Computed values

rocksalt ZrC
functional: DFT-PBEsol
compression modulus: 237 GPa
experiment: bulk modulus = 223 GPa (cubic, 293 K, polycrystal average from single-crystal data)

2H-AgGaO2
functional: HSE06@PBE
calculated E_g (direct): 3.519 eV
experiment: AgGaO2 (Pna21): band gap = 2.2 eV (powder)

ordered Zr0.25Hf0.75Si in Pmm2, no. 25, with the lattice vectors of ZrTi3Si4
functional: DFT-PBE
density of states within about 0.2 eV of the Fermi energy: 0.393 states/eV per atom

lead lanthanum hafnium oxide PbLa2HfO6 in P2_1/c, no. 14
functional: DFT-PBEsol
calculated E_gap: 2.67 eV

CdSn2Se2Te in C2, no. 5, C2 configuration, 50% heteroatomic pairs
functional: SCAN
remark: doubtful: it includes the strain energy of another functional's geometry
relative energy E_rel (reference: Imm2 ordering): 1.815 meV per atom

low cristobalite (SiO2), 3 GPa
functional: r2SCAN+rVV10
remark: without LO-TO splitting
maximum zone-center phonon frequency (no LO-TO splitting): 1161 cm^-1
experiment: SiO2 (P41212) at ambient pressure: highest zone-centre phonon = 1196 cm⁻¹ (powder, infrared spectroscopy)

ordered MoS1.25Se0.75 in Pm, no. 6
functional: GFN1-xTB (tight binding)
remark: doubtful: it relaxed to a cell whose proportions differ from the given one's by over 8%
volume: 18.7 Å³ per atom

ZnH2O2, 2D sheet
functional: DFT-r2SCAN
E_vac − E_CBM: 1.13 eV

cubic BaTiO3 in Pm-3m
functional: DFT-PBEsol
remark: doubtful: it includes the strain energy of another functional's geometry
ΔE relative to C2221: -7.79 meV per atom

MnZnPCl, sheet
functional: PET-OMat-S (machine-learned potential)
remark: not the ground state
formation energy from the elements: -0.43 eV atom⁻¹

PtTl4 intermetallic in Im-3m, no. 229, 2 GPa
functional: PW91
density of states within about 0.2 eV of the Fermi energy: 0.576 states/eV per atom

cadmium mercury selenide Cd5HgSe6 in P3m1, no. 156
functional: DFT-PBEsol
remark: without LO-TO splitting
maximum zone-center phonon frequency (no LO-TO splitting): 196 cm^-1

GeSb2S4 in R-3m
functional: LAK
density of states within about 0.2 eV of the Fermi energy: 0.389 states/eV per atom

LaPbAlNbO6 in F-43m, no. 216
functional: DFT-PBE
formation energy from the elements: -2.57 eV atom⁻¹

cesium potassium iron oxide Cs2KFe2O4 in Cc, no. 9
functional: PBE+U
volume: 19.2 Å³ per atom

scandium titanium nitride ScTiN2 in Pmmn, no. 59
functional: PW91
density of states within about 0.2 eV of the Fermi energy: 0.303 states/eV per atom

zirconium molybdenum carbide ZrMoC2 in P4/mmm, no. 123, (001) plane strained biaxially by -1.5%
functional: DFT-PBEsol
density of states within about 0.2 eV of the Fermi energy: 0.409 states/eV per atom
average electron speed at the Fermi level: 6.383 10⁵ m/s
average in-plane normal stress (+ tensile, − compressive): -11.44 GPa

Na4BaCS in P-6m2
functional: SevenNet-l3i5 (machine-learned potential)
lowest optical phonon frequency at Γ (imaginary shown as negative): 32.59 cm^-1

Cu7Al intermetallic in R-3m, no. 166, (11-20) plane strained biaxially by -1.6%
functional: DFT-PBEsol
unit-cell edge length c: 48.37 Å
theoretical density: 8.415 g/cm^3
⟨d_NN⟩: 2.485 Å
minimum first-shell distance around Cu: 2.475 Å
maximum distance from Cu to its first-shell neighbors: 2.625 Å
out-of-plane strain ε_⊥ for the (11-20) orientation: 1.722 %

In3Al2BAs6 in Cm, no. 8
functional: DFT-PBEsol
calculated E_gap: 0.00 eV

LaBiAl2O6 in P42/mcm, -3% biaxial strain in the (001) plane, other dimensions held
functional: DFT-r2SCAN
⟨d_NN⟩: 1.980 Å
minimum first-shell distance around Bi: 2.461 Å
maximum distance from Bi to its first-shell neighbors: 2.828 Å

CuIn intermetallic in R-3m, no. 166
functional: DFT-PBEsol
density of states within about 0.2 eV of the Fermi energy: 0.401 states/eV per atom

Ta2WRu9 intermetallic in P4/mmm, no. 123
functional: SevenNet-0 (machine-learned potential)
compression modulus: 283 GPa

rubidium tin oxide Rb4SnO4 in P-1, no. 2, [100] axis strained uniaxially by +3%
functional: WC
strain energy: 2.202 meV per atom
uniaxial stress (+ tensile, − compressive): 1.024 GPa